First-principles data

Ru₂LiO₆ (P4₂/mnm) / r²SCAN / volume 10 Å3/atom
RuGaO₄ (P2/c) / r²SCAN / volume 10 Å3/atom
ordered W₀.₅Mo₀.₅ (Cmmm) / PBEsol / volume 16 Å3/atom
α-Al2O3 (R-3c) / HSE06 / volume 8 Å3/atom [lab value: volume 8.47 Å³/atom (diffraction)]
Tb4CBi2 (I4/mmm) / r²SCAN / volume 27 Å3/atom
IrZr₁₅O₃₂ (P1) / r²SCAN / volume 12 Å3/atom
Dy₃SiS₂ (Immm) / r²SCAN / volume 22 Å3/atom
Ti₃Ca₂O₈ (C2/m) / r2SCAN+rVV10 / volume 12 Å3/atom